{"compound": "IrAs3", "space_group": "Im-3", "method": "r²SCANh", "G (polycrystalline average) [GPa]": 103, "Young's modulus (isotropic average) [GPa]": 251, "polycrystalline Poisson's ratio ν": 0.222, "elastic stiffness c11 [GPa]": 299, "elastic stiffness c12 [GPa]": 76.4, "elastic stiffness c13 [GPa]": 76.4}
{"compound": "Na2WO4", "space_group": "Fd-3m", "method": "vdW-DF3-opt2", "mean atomic volume [Å³ per atom]": 13.5, "experimental value": "volume = 13.59 Å³/atom (298 K, diffraction)"}